## MnCoGeSi [P2_1, monoclinic]
MACE-MPA-0 (machine-learned potential) results
formation energy: -0.32 eV per atom

## AlSc2Ga3N6 [P3m1, trigonal]
PET-MAD-S 1.6 (machine-learned potential) results
remark: without LO-TO splitting
highest zone-center phonon frequency: 742 cm⁻¹

## InGa3AlP5 [R3m], +0.75% biaxial strain in the (0001) plane
DFT (PBEsol) results
remark: doubtful
mean electronic relative permittivity: 10.33
long-wavelength refractive index (mean over directions): 3.214

## Bi2Sr2CaCu2O8 [I4/mmm], at 4.5 GPa
PBE+D3(BJ) results
remark: doubtful
density of states within about 0.4 eV of the Fermi level: 0.162 states/eV per atom

## PtCoSi [F-43m, cubic]
DFT (PBEsol) results
volume: 13.5 Å³ per atom

## Hf2Zr2NbN5 [I4/mmm], +2% biaxial strain in the (110) plane
PET-OMat-S (machine-learned potential) results
energy relative to the unstrained cell: 15.96 meV/atom
mean in-plane stress, positive in tension: 10.33 GPa

## BaMgGe [F-43m, cubic]
DFT-LDA results
volume: 30.5 Å³ per atom
expt.: BaMgGe (P4/nmm): volume = 28.42 Å³/atom (diffraction)

## TiCrN2 [P-6m2], at 4 GPa
r²SCAN+rVV10 results
remark: doubtful: differences from other cells or methods may come from unequal k-meshes, smearings or other settings
largest spin moment on one atom: 1.414 μB

## In2GaNAs2 [Imm2, orthorhombic]
PET-MAD-S 1.6 (machine-learned potential) results
lowest optical phonon at the zone centre (negative if imaginary): 48.00 cm⁻¹

## TiCrC2 [Fd-3m]
r2SCAN meta-GGA results
remark: doubtful: it includes the strain energy of another functional's geometry
energy relative to the R-3m order: -63.03 meV/atom

## Li2NbBiO6 [R3], +1.2% biaxial strain in the (0001) plane
DFT (PBEsol) results
energy relative to the unstrained cell: 1.558 meV/atom
mean in-plane stress, positive in tension: 2.192 GPa

## In2TeO [Ima2, orthorhombic]
DFT (PBE) results
theoretical smallest direct gap: 1.000 eV